HSE06 gives MgKH₃ [Cmcm] a calculated lowest direct bandgap of 4.19 eV.
HSE06 gives SnBa₂O₂S₂ [I4/mmm] a calculated lowest direct bandgap of 1.86 eV.
r2SCANh predicts that Au₂ZnCdCs₂Te₄ [C222] has a calculated lowest direct bandgap of 2.96 eV, a calculated band-gap energy (incl. SOC) of 2.32 eV, a ρ of 6.14 g cm⁻³ and an energy relative to competing phases of 14 meV atom⁻¹.
PBE0 gives VHfF₆ [Fm3̄m] a calculated lowest direct bandgap of 4.87 eV and a ρ of 4.20 g cm⁻³.
HSE06 gives Hf4Zr6Co9AuSn2Bi8 [P-4] a calculated lowest direct bandgap of 1.24 eV.
HSE06 predicts that Al₆Ba₃Si₂O₁₆ [P1] has a calculated lowest direct bandgap of 5.90 eV and a calculated band-gap energy (incl. SOC) of 5.90 eV.
r²SCAN gives orthorhombic GeS a calculated lowest direct bandgap of 1.36 eV. In the lab, it shows a smallest direct gap of 1.7 eV (single crystal, 20 K, photoreflectance).
HSE06 predicts that CrYS₃ [Pnma] has a calculated lowest direct bandgap of 1.34 eV and a calculated band-gap energy (incl. SOC) of 1.33 eV.